DFT results

compound	symmetry	functional	Reuss-averaged bulk modulus BR at 300 K (ML potential) [GPa]	experiment
Cu2NiO3	Pmmn	a learned potential, Reuss's bound at 300 K, on a structure that the potential relaxed and DFT didn't	114.1	-
orthorhombic CrVO4	Cmcm	a learned potential, Reuss's bound at 300 K, on a structure that the potential relaxed and DFT didn't	102.2	bulk modulus = 63 GPa (orthorhombic CrVO4-type (phase III), 300 K, high-pressure powder XRD)
monoclinic Dy2RhGa3	Cm, #8	a learned potential, Reuss's bound at 300 K, on a structure that the potential relaxed and DFT didn't	89.5	-
monoclinic Cu2SiS3	Cc, #9	a learned potential, Reuss's bound at 300 K, on a structure that the potential relaxed and DFT didn't	81.0	-